At the HSE06@PBE level, Sr2NbInO6 (Fm-3m) (at 1.5 GPa) shows a calculated Eg (direct) of 5.664 eV. At the PBE level, ZB indium monoarsenide shows a D_calc of 5.314 g/cc, an average nearest-neighbor distance ⟨dNN⟩ of 2.680 Å, a unit-cell edge length a of 6.190 Å and a shortest interatomic distance involving In of 2.680 Å. Experimentally, InAs (F-43m) has a density of 5.66 g/cm³ (300 K) and a = 6.057 Å (300 K). At the r2SCAN level, AgTlTe (Pnma) shows a harmonic mean of the directional hole effective masses of 0.572 m₀, an isotropic shear modulus μ (Hill approximation) of 11.58 GPa, a Young's modulus (Voigt–Reuss–Hill average) of 31.61 GPa, a ν_VRH of 0.365 and an aggregate compressional wave velocity VP of 2.524 km s⁻¹. According to LDA, ordered PbS0.5Se0.5 (R-3m) has a C44 of 55.11 GPa, a ν_VRH of 0.272, an aggregate compressional wave velocity VP of 3.615 km s⁻¹, a shear sound speed (polycrystalline) of 2.024 km s⁻¹ and a Debye temperature (elastic) of 225.3 K. At the MS2 level, ordered Sn0.5Ge0.5Se2 (I-4) (under biaxial strain of +1.5% in the (001) plane, other dimensions fixed) shows a harmonic mean of the directional hole effective masses of 0.559 m₀, a strain energy per atom of 0.902 meV atom⁻¹ and an average in-plane normal stress (+ tensile, − compressive) of 0.412 GPa. At the PBEsol level, a 2D slab of GeSb2Te4 (GST-124) shows an average in-plane Young's modulus of the sheet of 88.91 N/m. According to PBE, InBTeF4 (F-43m) has a ΔHf of -1.98 eV/atom. At the PBEsol+D3(BJ) level, In2AlBP4 (Cm) shows a calculated Eg (direct) of 0.261 eV. At the PBE level, β-quartz silicon(IV) oxide (-2.25% axial strain in the [0001] direction) shows a strain averaged over the two transverse directions of 0.922 %. According to AM05, Cr2SbTe (P-6m2) (+2.4% (0001) biaxial strain) has an electronic DOS in a window of about ±0.2 eV centered on the Fermi energy of 0.599 states/eV per atom, a Fermi-surface average of vF of 4.134 10⁵ m/s, a spin polarization P close to the Fermi level of 31.07 %, a maximum local spin moment of 2.911 μB, a strain energy per atom of 10.81 meV atom⁻¹ and an average in-plane normal stress (+ tensile, − compressive) of 3.517 GPa. At the r2SCAN level, SrAl2HfO6 (R32) (at 4.5 GPa) shows a V/N of 10.0 Å3/atom. According to GFN1-xTB (tight binding), ordered Sn0.2Si0.8C (I-4m2) has a calculated band gap Eg of 1.82 eV. At the PBE level, PbMg2SSe2 (P-3m1) shows a D_calc of 5.414 g/cc, an average nearest-neighbor distance ⟨dNN⟩ of 2.786 Å, a unit-cell edge length a of 3.973 Å, a c of 10.00 Å and an average distance from the Mg site to its 6 nearest neighbors of 2.735 Å. According to PBEsol, ordered Hf0.4Zr0.6O2 (C2/m) has a V/N of 10.7 Å3/atom. According to PET-OMat-S (machine-learned potential), ordered Ga0.4Al0.6P0.6As0.4 (R3m) (+0.75% (0001) biaxial strain) has a strain energy per atom of 1.266 meV atom⁻¹ and an average in-plane normal stress (+ tensile, − compressive) of 1.218 GPa. According to rev-vdW-DF2, TaSnS4 (P2/m) has a V/N of 22.2 Å3/atom. At the LDA level, a 2D slab of PbS (lead monosulfide) (lattice fixed to that of PbSe) shows a calculated band gap Eg of 1.54 eV. At the revTPSS level, Ge2ZrSnO6 (R3m) shows an electron band mass of 0.69 m₀. At the HSE06@PBE level, β-trisilicon tetranitride (P63/m) (+1% (0001) biaxial strain) shows a calculated band gap Eg of 5.86 eV. Experiment gives unstrained Si3N4 (Fd-3m) a band gap of 4.85 eV (powder, soft X-ray emission and absorption). At the rev-vdW-DF2 level, ordered Sn0.5Si0.5C (P-6m2) shows a ΔHf of 1.07 eV/atom. According to HSE06@PBE, ZnSn2GeO4 (Cm) has a calculated Eg (direct) of 2.640 eV. At the PBE level, Y2Se2HI (Pmm2) (+1.5% (010) biaxial strain) shows a calculated band gap Eg of 0.21 eV. According to GW (G0W0@PBE), antifluorite dipotassium selenide (Fm-3m) has a calculated band gap Eg of 3.73 eV. At the r2SCAN+D3(BJ) level, PtTe (R-3m) (-3.6% biaxial strain in the (10-10) plane) shows a calculated band gap Eg of 0.00 eV. Experiment gives unstrained PtTe (R-3m) a band gap of 0 eV (a metal, no gap). According to HSEsol, YScTa2O8 (P2) (-1.6% biaxial strain in the (001) plane) has a calculated Eg (direct) of 5.801 eV. According to HSE06@PBE, B6O (R-3m) (-1.6% uniaxial strain along [1-100]) has a calculated band gap Eg of 2.85 eV. At the PBEsol+U level, ordered Sr0.5Ca0.5TiO3 (I-42m) (remark: doubtful) shows an electron band mass of 0.88 m₀. According to r2SCAN, InGaNSb (Pmc21) (-1% uniaxial strain along [001]) has a distance from antimony to the furthest atom in its first coordination sphere of 2.881 Å and a strain averaged over the two transverse directions of 0.327 %. According to HSE06@PBE, a 2D slab of GaTe (gallium monotelluride) (ε_biax = +1.5% in plane) has a calculated Eg (direct) of 2.346 eV. According to mBJ, CaMgNH (I-4m2) (lattice fixed to that of CaMgNF) has a harmonic mean of the directional hole effective masses of 1.103 m₀. At the PET-MAD-S 1.6 (machine-learned potential) level, ordered Ga0.5Al0.5N (Pm) (+1.2% (010) biaxial strain) shows a V/N of 11.1 Å3/atom. According to PW91, defect chalcopyrite cadmium gallium sulfide (remark: doubtful: it includes the strain energy of another functional's geometry) has a ΔHf of -0.75 eV/atom.